DFT results

* niobium(V) oxide (Nb2O5) (space group P2_1/m): PBE+D3(BJ) cell volume per atom 12.8 A^3/atom; vs experiment: Nb2O5 (C2/c): volume = 11.91 Å³/atom (diffraction)
* HfSiSm (space group I4/mmm), at 4 GPa: DFT (PBE) cell volume per atom 22.6 A^3/atom
* CoPdSi2 (space group P2_1), -1.2% uniaxial strain along [100]: DFT-LDA cell volume per atom 11.9 A^3/atom
* Au4SbSn (space group R3), at 6 GPa: PET-MAD-S 1.6 (machine-learned potential) cell volume per atom 19.5 A^3/atom
* ordered PbSe0.5Te0.5 (space group P4/mmm), at 1.5 GPa: r2SCAN meta-GGA cell volume per atom 31.4 A^3/atom
* vanadium(V) oxide (V2O5) (space group I4/mmm): PET-OMAD-S (machine-learned potential) cell volume per atom 15.2 A^3/atom; vs experiment: V2O5 (Pmmn): volume = 12.65 Å³/atom (diffraction)
* AlAsGaN (space group P3m1), +3% uniaxial strain along [1-100]: PET-OMat-S (machine-learned potential) cell volume per atom 17.3 A^3/atom
* Pd4AuAgSn4 (space group Pm): MACE-MPA-0 (machine-learned potential) cell volume per atom 20.1 A^3/atom
* simple cubic Bi (space group Pm-3m): RPBE cell volume per atom 36.3 A^3/atom; vs experiment: Bi (R-3m): volume = 34.99 Å³/atom (4 K, diffraction)
* Ga4ISSe2 (space group Cm): DFT-LDA (remark: doubtful: it relaxed to a cell whose proportions differ from the given one's by over 8%) cell volume per atom 23.8 A^3/atom
* Mo2Pt (space group R32): MACE-MPA-0 (machine-learned potential) cell volume per atom 15.3 A^3/atom
* Hf2LiO6Sb (space group I-42m), at 8 GPa: SevenNet-0 (machine-learned potential) cell volume per atom 12.5 A^3/atom
* In3GaSbAs3 (space group Pm): PBE+D3 (remark: doubtful: the cell isn't fully relaxed) cell volume per atom 29.2 A^3/atom
* Y2Ti2O5S2 (space group I4/mmm), at 12 GPa: DFT (PBEsol) cell volume per atom 13.6 A^3/atom
* LaRu3Si2 (space group P6/mmm), +3% biaxial strain in the (0001) plane: PET-MAD-S 1.6 (machine-learned potential) cell volume per atom 16.6 A^3/atom; vs experiment: unstrained LaRu3Si2 (P63/m): volume = 16.55 Å³/atom (diffraction)
* AsMnNa (space group P4/nmm): DFT (PBE) cell volume per atom 19.9 A^3/atom; vs experiment: volume = 20.87 Å³/atom (diffraction)